Calculated properties

r2SCAN+rVV10 predicts that triclinic BrF5 [P-1] has a V/N of 13.9 Å³/atom.
DFT (r2SCAN) gives Ba2SbI [R-3m] an E_form of -1.68 eV atom⁻¹.
DFT (r2SCAN) gives hexagonal Ga2Ge7 [P-6m2] a mass density of 5.31 g/cm^3, an energy above the lowest-energy combination of other phases of 36 meV per atom, an atomisation energy per atom of 3.61 eV atom⁻¹ and a D(EF) of 0.12 per eV per atom.
DFT (r2SCAN) predicts that monoclinic ZrTi3CrMn3Fe4 [Pm] has an energy above the lowest-energy combination of other phases of 44 meV per atom and a D(EF) of 0.61 per eV per atom.
DFT (r2SCAN) predicts that the (131) surface of RbCdInBi2 [Cmme] has an E_surf of 0.23 J m⁻².
DFT (r2SCAN) gives monoclinic Ca3Mg2As2S2 [C2/m] an E_form of -1.61 eV atom⁻¹.
DFT (r2SCAN) predicts that monoclinic CaBeB4O8 [P21] has a V/N of 8.3 Å³/atom.
DFT (r2SCAN) gives orthorhombic ZrTiO4 [Pca21] a K0 of 189 GPa. As measured, ZrTiO4 (columbite-type (alpha-PbO2), disordered cations, Pbcn) has a bulk modulus of 144 GPa (ceramic, 300 K, high-pressure x-ray diffraction).
DFT (r2SCAN) gives tetragonal CrCoIrPdPtZn3 [P4/nmm] a mass density of 12.53 g/cm^3, an atomisation energy per atom of 4.01 eV atom⁻¹ and a D(EF) of 0.387 per eV per atom.
r2SCAN+rVV10 predicts that Tl2UO6 [P321] has a net magnetic moment μ of 0.00 μB/atom.
DFT (r2SCAN) predicts that trigonal BaAlSn3 [P3] has a V/N of 32.2 Å³/atom.
DFT (r2SCAN) predicts that hexagonal InRuO3 [P63] (remark: the magnetic order is undecided) has a net magnetic moment μ of 0.07 μB/atom.
r2SCAN+rVV10 predicts that cubic PdH [F-43m] has a net magnetic moment μ of 0.00 μB/atom.
DFT (r2SCAN) predicts that rock-salt TiN [Fm-3m] has a rigidity modulus of 202 GPa and a Young's modulus of 495 GPa. Measurements on TiN (Fm-3m) find a shear modulus of 173 GPa (Brillouin scattering) and a Young's modulus of 343 GPa.
r2SCAN+DMFT at 600 K with a fixed double counting, paramagnetic predicts that orthorhombic TiW4Mn5 [Cmmm] (double counting: fixed, bands: r2scan, kelvin: 600) has a DMFT-calculated electronic gap of the paramagnet of 0.0 eV.
DFT (PBEsol) gives the (20-1) surface of Co3Se4 [C2/m] a WF of 4.85 eV.
DFT (r2SCAN) predicts that monoclinic NbO2 [P21/c] has an E_form of -2.79 eV atom⁻¹. In the lab, NbO2 (I41/a) shows a formation enthalpy of -795.7 kJ/mol (298 K).
r2SCAN+rVV10 predicts that a (001) slab of orthorhombic Ac2O2Se [Pnma] has a valence band maximum below the vacuum level of 4.54 eV.
DFT (r2SCAN) gives orthorhombic Ca2GaSnN3 [Pnma] a mass density of 4.96 g/cm^3, an energy above the lowest-energy combination of other phases of 43 meV per atom and an atomisation energy per atom of 4.25 eV atom⁻¹.
DFT (r2SCAN) gives monoclinic PrZn3MnN4 [Pm] (remark: 4f moments left out; the magnetic order is undecided) a largest atomic magnetic moment of 3.64 Bohr magnetons, a saturation magnetisation μ_0M_s of 0.18 T and an abs(P(EF)) of 6 %.
r2SCAN+rVV10 gives monoclinic Ir3BSb [C2] an E_form of -0.16 eV atom⁻¹.
r2SCAN+U predicts that Ba3Mn2Ta2O12 [Pn-3m] has a V/N of 12.9 Å³/atom.
DFT (r2SCAN) gives GaZr2MoN5 [P1] a calculated band gap of 0.30 eV.
PBEsol+DMFT at 600 K with a fixed double counting predicts that Co5Ni3 [Im-3m] (double counting: fixed, bands: pbesol, kelvin: 600) has a spectral weight on magnetic ions normalised to the total at the poorer edge of the DMFT energy gap, assigned 0 if there is no gap or a broad band sets it of 0.00 % and a DMFT average long-lived local moment per Co atom of 1.27 Bohr magnetons.